Calculated properties

DFT-PBEsol run on KNaSrCaI6 (R3) finished: cell volume per atom = 42 Å³/atom
DFT-r2SCAN run on HfFe6Ge4Si2 (P6/mmm, no. 191) (remark: doubtful: this method may have relaxed the cell to another structure than the given one) finished: cell volume per atom = 13 Å³/atom
PET-OMat-S (machine-learned potential) run on LaInS2 (R-3m), -3% biaxial strain in the (0001) plane finished: cell volume per atom = 28 Å³/atom
DFT-r2SCAN run on Mo2Ni2Ge3Si (Pm, no. 6) finished: cell volume per atom = 15 Å³/atom
EAM (force field) run on Ag3Pd5 (C2/m, no. 12), C2/m ordered phase, 54% dissimilar pairs finished: cell volume per atom = 15 Å³/atom
DFT-PBEsol run on CsRbCu4As2 (Pmm2) finished: cell volume per atom = 23 Å³/atom
DFT-PBEsol run on LaPt3 (Pm-3m, no. 221) finished: cell volume per atom = 18 Å³/atom [expt.: volume = 16.91 Å³/atom (diffraction)]
DFT-PBEsol run on PtAg6 (R-3m), at 10 GPa finished: cell volume per atom = 15 Å³/atom